Formula; Symmetry; System; Method; Result; expt.
Ba2CdAs2; Cmc21; -; DFT-HSE06; volume per atom 32.8 Å³/atom; volume = 32.18 Å³/atom (150 K, diffraction)
BaSmO(BO3); P-6m2; -; DFT-PBEsol; "maximum thickness-shear electromechanical coupling coefficient k² 27.0 %; largest transverse piezoelectric stress coefficient e31,f of a film clamped in plane 3.39 C m⁻²; maximum piezoelectric energy-harvesting FOM (e31,f)²/(ε_0ε_r) 31.8 GPa"; -
Na₂NiO₂; Cmc2₁; -; r2SCAN+rVV10; volume per atom 11.5 Å³/atom; volume = 11.84 Å³/atom (diffraction)
Cd₈Si₂₅C₂₅; P3m1; wavelength: 450, thickness: 10; PBEsol, from the optical spectrum; conduction-electron plasma energy 2.62 eV; -
perovskite potassium nickel trifluoride; Pm-3m; -; derived from harmonic phonons (r2SCAN+U, with PBE+U's Born charges); harmonic C_V per unit volume at 298 K from r2SCAN with a Hubbard U correction 2.82 MJ/(m³·K); -
Na2CuH4; I4/mmm; -; DFT-r2SCAN; volume per atom 10.2 Å³/atom; -
CdSb2O6; P-31m; -; a calculation of effective masses (r2SCAN on HSE06's structure, without spin-orbit coupling); "minimum eigenvalue of the hole effective-mass tensor 2.01 m_e; m_h* along the heaviest direction 13.94 m_e; VB1–VB2 splitting at the VBM 0.31 eV; minimum CB to CB+1 separation ΔE_min around the CBM 4.17 eV; minimum energy spacing between the highest and second-highest valence bands near the band edge 0.03 eV"; -
NiGeSe; P2₁3; -; r2SCAN+rVV10; "crystal density 7.23 g cm⁻³; cohesive energy of the solid 4.21 eV/atom; total DOS at the Fermi energy 0.114 per eV per atom"; -